crystal & space group & case & functional & remark & result & measured \\
\hline
Si7 Sn1 & No. 8 & - & r2SCAN meta-GGA & - & lattice parameter a 14.65 Å; b lattice parameter 3.926 Å; lattice parameter c 6.804 Å; calculated density 3.016 g/cm³; average nearest-neighbor distance 2.381 Å; cell angle beta (conventional cell) 117.5 degrees & - \\
Co1 Cu1 Ti2 & No. 99 & - & DFT (PBEsol) & - & atomic volume 13.3 Å³ per atom & - \\
hexagonal tungsten carbide & - & (0001) biaxial strain, ε = +0.5% & r2SCAN meta-GGA & - & density of electronic states g(E) within roughly 0.2 eV on either side of the Fermi level 0.135 states/eV per atom; strain energy 1.451 meV per atom; average in-plane normal stress (+ tensile, − compressive) 4.461 GPa & - \\
cobalt tetraphosphide & No. 71 & - & r2SCAN+rVV10 & - & density of electronic states g(E) within roughly 0.2 eV on either side of the Fermi level 0.466 states/eV per atom & - \\
Ba1 O6 Sr1 Zr2 & No. 38 & (001) biaxial strain, ε = +2.4% & r2SCAN meta-GGA & - & average electron effective mass 0.53 m_e & - \\
MnSSe & P2/m & - & rev-vdW-DF2 & - & density of electronic states g(E) within roughly 0.2 eV on either side of the Fermi level 0.543 states/eV per atom; spin polarization ratio near the Fermi energy -26.47 %; maximum site-projected spin moment 2.737 Bohr magnetons & - \\
Mn1 Ni1 & No. 38 & at 5 gigapascals & DFT (PBEsol) & - & magnetic moment 0.00 μB per atom & - \\
rutile magnesium fluoride & No. 136 & - & DFT-LDA & - & atomic volume 10.7 Å³ per atom & volume = 10.88 Å³/atom (diffraction) \\
ferroelectric lithium tantalate & - & (0001) biaxial strain, ε = -3% & DFT (PBEsol) & - & strain energy 15.47 meV per atom; average in-plane normal stress (+ tensile, − compressive) -7.755 GPa & - \\
Cr1 Si4 W1 & No. 65 & (001) biaxial strain, ε = +1.6% & DFT-LDA & - & first-shell Si bond distance (max.) 2.638 Å; lattice strain perpendicular to the (001) planes -0.568 % & - \\
Ba1 O6 Pb1 Ti2 & No. 107 & (001) biaxial strain, ε = +1.6% & DFT (PBEsol) & doubtful & average electron effective mass 0.67 m_e & - \\
Au1 Cu2 & No. 164 & - & LAK & doubtful: it includes the strain energy of another functional's geometry & heat of formation 0.07 eV atom⁻¹ & - \\
Li2 O6 Te1 Zr1 & No. 146 & (0001) biaxial strain, ε = +1.6% & r2SCAN+D3(BJ)-ATM+SOC & - & average electron effective mass 0.75 m_e & - \\
Fe5Co2Pd3 & P4/mmm & - & DFT-LDA & - & magnetic moment 1.86 μB per atom & - \\
Fe2 O3 Pb1 & No. 11 & - & r2SCAN meta-GGA & - & magnetic moment 0.00 μB per atom & - \\
Se4 Si1 Sn1 & No. 42 & - & DFT (PBE) & - & calculated density 3.700 g/cm³; average nearest-neighbor distance 2.389 Å; lattice parameter a 15.93 Å; b lattice parameter 16.06 Å; lattice parameter c 6.494 Å; mean radius of the first coordination shell around the selenium site 2.400 Å & - \\
cubic cesium silver bismuth bromide & - & - & DFT (PBEsol) & - & average electron effective mass 0.28 m_e & - \\
B2 C2 Mn1 Rh3 & No. 187 & - & SevenNet-l3i5 (machine-learned potential) & - & atomic volume 10.3 Å³ per atom & - \\
rock-salt ZnS & Fm-3m & - & PET-MAD-S 1.6+D3(BJ) (machine-learned potential) & - & heat of formation -0.78 eV atom⁻¹ & ZnS (sphalerite, F-43m): formation enthalpy = -206 kJ/mol (298 K) \\
O9 Pb3 Sn1 Ti2 & No. 8 & - & MACE-MPA-0 (machine-learned potential) & without LO-TO splitting & ω$_{max}$(Γ) 794 cm⁻¹ & - \\
Hf1 S6 Ti1 & - & sheet & DFT (PBEsol) & doubtful & VBM depth below vacuum 5.73 eV & - \\
Al8 Cu4 Y1 & No. 139 & - & rev-vdW-DF2 & - & atomic volume 15.4 Å³ per atom & - \\
sodium orthoantimonate & No. 218 & (111) biaxial strain, ε = -2% & r2SCAN meta-GGA & - & atomic volume 14.7 Å³ per atom & unstrained Na3SbO4 (P2/c): volume = 12.21 Å³/atom (diffraction) \\
Li1 Rb1 S1 & No. 129 & - & DFT (PBEsol) & - & calculated density 3.019 g/cm³; average nearest-neighbor distance 2.776 Å; lattice parameter a 4.363 Å; lattice parameter c 7.192 Å; mean bond length between the Li site and its 4 nearest neighbours 2.525 Å & a = 4.429, c = 7.236 Å (anti-PbFCl) \\
Mg1 O1 S1 & No. 160 & (0001) biaxial strain, ε = +1.6% & optB86b-vdW & - & strain energy 3.193 meV per atom; average in-plane normal stress (+ tensile, − compressive) 2.271 GPa & - \\
stishovite (silica) & No. 136 & uniaxial strain ε = -3.6% along [110] & BKS (force field) & - & strain energy 21.60 meV per atom; uniaxial stress (+ tensile, − compressive) -26.16 GPa & - \\
PdAu5Sn2 & Pmm2 & - & DFT (PBE) & - & density of electronic states g(E) within roughly 0.2 eV on either side of the Fermi level 0.291 states/eV per atom & - \\
In2GaAlO6 & Cm & +1% biaxial strain in the (001) plane & r2SCAN meta-GGA & - & average electron effective mass 0.25 m_e & - \\
Sn3GeSSe7 & - & sheet & DFT (PBE) & - & hole conductivity effective mass (directional harmonic mean) 0.362 m_e & - \\
Mo1 Nb1 W2 & No. 47 & (001) biaxial strain, ε = -1% & DFT (PBE) & - & density of electronic states g(E) within roughly 0.2 eV on either side of the Fermi level 0.432 states/eV per atom; Fermi velocity averaged over the Fermi surface 7.487 10⁵ m/s; average in-plane normal stress (+ tensile, − compressive) -4.504 GPa & - \\
Ga4 In1 N5 & No. 166 & (0001) biaxial strain, ε = -0.5% & DFT (PBEsol) & - & atomic volume 9.9 Å³ per atom & - \\
Gd2GeSi & Amm2 & -1.6% biaxial strain in the (001) plane & DFT (PBEsol) & - & first-shell Si bond distance (max.) 2.521 Å; lattice strain perpendicular to the (001) planes 0.758 % & - \\